We ran r2SCAN+rVV10 on δ-TiH2 and found that its volume is 7.1 A^3/atom. Experiment gives it a volume of 7.25 Å³/atom (diffraction). We ran AM05 on CeB4 (#127) and found that its volume is 10.2 A^3/atom. In the lab, it shows a volume of 10.62 Å³/atom (diffraction). When WOCl4 (#79) is calculated with vdW-DF2, the volume is 25.1 A^3/atom. As measured, it has a volume of 23.94 Å³/atom (diffraction). When chalcopyrite AgFeSe2 (I-42d) is calculated with rVV10, the volume is 24.4 A^3/atom.